| Crystal | Symmetry | Method | Volume [Å³ per atom] | experimental value |
|---|---|---|---|---|
| Sc2Sn2O7 | C2/m, No. 12 | r2SCAN | 14.4 | - |
| LuTa7O19 | P-6c2, No. 188 | r²SCAN+rVV10 | 12.2 | - |
| BeGeAs2 | I-42d, No. 122 | HSE06 | 19.7 | - |
| Li3SbO4 | P2/c | r²SCANh | 9.3 | volume 9.49 Å³/atom (293 K, diffraction) |
| NdThCo4 | R3m, No. 160 | r2SCAN | 16.3 | - |
| Pt2AlO6 | Pnnm | r2SCAN | 10.4 | - |
| Tm2Te4O11 | C2/c, No. 15 | r²SCANh | 14.0 | volume 14.14 Å³/atom (diffraction) |
| TlGaTe2 | I4/mcm, No. 140 | r²SCAN+rVV10 | 30.6 | volume 30.48 Å³/atom (diffraction) |
| Ho2Pt2O7 | Fd-3m | r2SCAN | 11.9 | - |
| LiGdSn2 | P4/mmm | r2SCAN | 23.9 | - |
| Sc2GeO5 | C2/c | r2SCAN | 12.5 | - |
| LaPtBr | P213, No. 198 | r2SCAN | 29.7 | - |
| LaSc(BO3)2 | R-3, No. 148 | HSE06 | 11.8 | - |
| MgSb2O4 | P42/mbc | r2SCAN | 15.4 | - |
| SrCdTl | C2/m, No. 12 | r2SCAN | 29.8 | - |
| Ca4HfN4 | P-1, No. 2 | r2SCAN | 16.8 | - |
| La4BiTe7 | P-4m2, No. 115 | r²SCAN+rVV10 | 32.0 | - |
| Hf2Al4C5 | R-3m, No. 166 | r2SCAN | 11.8 | - |
| Li2SnS3 | C2/c, No. 15 | r2SCAN | 18.2 | volume 18.06 Å³/atom (296 K, diffraction) |
| BiMn2O6 | P-31m | r2SCAN | 11.1 | - |
| Y4NiGa3 | Pmm2, No. 25 | r2SCAN | 23.0 | - |
| weberite Pb2Sb2O7 | Ima2, No. 46 | r2SCAN | 14.1 | volume 13.93 Å³/atom (diffraction) |
| Cs2Cr3Te6 | C2/m, No. 12 | r2SCAN | 34.2 | - |
| Sc2Ni | Fd-3m, No. 227 | r2SCAN | 18.3 | - |